{"formula": "diboron trioxide", "sg": "C2", "xc": "GGA-PBE", "mass density [g/cm3]": 0.81, "energy of cohesion [eV per atom]": 6.75, "lab value": "B2O3 (amorphous, vitreous): density = 1.81 g/cm³; B2O3 (phase not stated): cohesive energy = 754.43 kcal/mol (single crystal, atomization enthalpy at 298.15 K)"}
{"formula": "FeCrO3", "sg": "Pnma", "xc": "r2SCAN+rVV10", "ΔEf [eV per atom]": -2.08}
{"formula": "Ca2PbF6", "sg": "P-62m", "xc": "HSE", "ΔEf [eV per atom]": -3.42}
{"formula": "Ru7B6P", "sg": "P-6", "xc": "r²SCAN", "mass density [g/cm3]": 9.03, "E_hull (compound itself excluded from the hull) [meV/atom]": 35, "energy of cohesion [eV per atom]": 6.40, "N(EF) [per eV per atom]": 0.31}
{"formula": "CsNi3Se4", "sg": "P6/mmm", "xc": "r²SCAN", "ΔEf [eV per atom]": -0.58}
{"formula": "Tm3Rh2In4", "sg": "P-6", "xc": "GGA-PBE", "mass density [g/cm3]": 9.74, "E_hull (compound itself excluded from the hull) [meV/atom]": -34, "N(EF) [per eV per atom]": 0.61}
{"formula": "Ti4H3", "sg": "I41/amd", "xc": "r²SCAN", "ΔEf [eV per atom]": -0.33}
{"formula": "ScRhSiH", "sg": "Pnma", "xc": "r²SCAN", "net spin moment [μB per atom]": 0.00}
{"formula": "Mn2NiCu2", "sg": "I4/mmm", "xc": "r²SCAN", "ΔEf [eV per atom]": -0.14}
{"formula": "sodium hexafluorophosphate", "sg": "Fm-3m", "xc": "r2SCAN0", "net spin moment [μB per atom]": 0.00}
{"formula": "Sr2GaOsO6", "sg": "Cmmm", "xc": "r²SCAN", "maximum local magnetic moment [μ_B]": 1.12, "magnetisation μ0M [T]": 0.00}
{"formula": "SrHgHf2O6", "sg": "R32", "xc": "r2SCAN+rVV10", "ΔEf [eV per atom]": -3.07}
{"formula": "LaNi2Si2", "sg": "I4/mmm", "xc": "r²SCAN", "net spin moment [μB per atom]": 0.00}
{"formula": "ThSbO", "sg": "C2/m", "xc": "r²SCAN", "ΔEf [eV per atom]": -2.42}
{"formula": "Cs3Co2O5", "sg": "R32", "xc": "a learned potential, on a structure that the potential relaxed and DFT didn't", "equilibrium volume V0 from ML force field relaxation only (no DFT relaxation) [A^3/atom]": 19.95, "energy of formation ΔEf from a machine-learned interatomic potential at the geometry optimized with that potential rather than DFT [eV per atom]": -1.388, "MLIP energy above competing phases (MLIP-relaxed structure, no DFT relaxation) [meV/atom]": 53}
{"formula": "LiCaVO4", "sg": "I-4", "xc": "r²SCAN", "net spin moment [μB per atom]": 0.00}
{"formula": "KNi2TeS", "sg": "I4mm", "xc": "r²SCAN", "mass density [g/cm3]": 5.04, "E_hull (compound itself excluded from the hull) [meV/atom]": 26, "energy of cohesion [eV per atom]": 3.69, "N(EF) [per eV per atom]": 0.40}
{"formula": "strontium dioxide", "sg": "I4/mmm", "xc": "HSE", "calculated band gap [eV]": 4.59}
{"formula": "V2CrP3", "sg": "P6322", "xc": "GGA-PBEsol", "net spin moment [μB per atom]": 0.00}
{"formula": "CaCd(CO3)2", "sg": "R32", "xc": "r²SCAN", "ΔEf [eV per atom]": -1.94}
{"formula": "MnCr2O5", "sg": "Cc", "xc": "r2SCAN+U", "ΔEf [eV per atom]": -2.14}
{"formula": "MgH2SO4F2", "sg": "P21/m", "xc": "HSE06+D3", "ΔEf [eV per atom]": -1.93}
{"formula": "trilithium borate", "sg": "R3", "xc": "r²SCAN", "volume per atom [A^3/atom]": 9.0, "lab value": "Li3BO3 (P21/c): volume = 8.74 Å³/atom (diffraction)"}
{"formula": "Mg2C", "sg": "Fm-3m", "xc": "HSE", "calculated band gap [eV]": 1.40}
{"formula": "cubic perovskite AgNiF3", "sg": "Pm-3m", "xc": "HSE06+D3", "ΔEf [eV per atom]": -1.84}
{"formula": "Rb2GeBr6", "sg": "Fm-3m", "xc": "r2SCAN+rVV10", "volume per atom [A^3/atom]": 31.1}
{"formula": "TiSi2O6", "sg": "C2", "case": "compare: mixture", "xc": "GGA-PBEsol", "GGA-PBEsol atomic volume [A^3/atom]": 14.69, "PBEsol formation energy [eV per atom]": -2.897}
{"formula": "NaP2N3F2", "sg": "P3", "xc": "HSE", "net spin moment [μB per atom]": 0.00}
{"formula": "CsCuZrTe3", "sg": "P21/m", "xc": "r2SCAN+rVV10", "volume per atom [A^3/atom]": 33.1}
{"formula": "Ni8As", "sg": "I4/mmm", "case": "spin polarization neglected", "xc": "GGA-PBE", "ΔEf [eV per atom]": -0.05}
{"formula": "Mg2NiCo2O5", "sg": "P-1", "case": "element: Co", "xc": "PBEsol+U+V", "mean U_LR [eV]": 6.87, "mean linear-response V (metal–ligand) [eV]": 0.62, "fraction of d character at the top of the valence band in PBEsol+U+V [%]": 16}
{"formula": "CaIr2As2", "sg": "P3221", "xc": "r²SCAN", "ΔEf [eV per atom]": -0.67}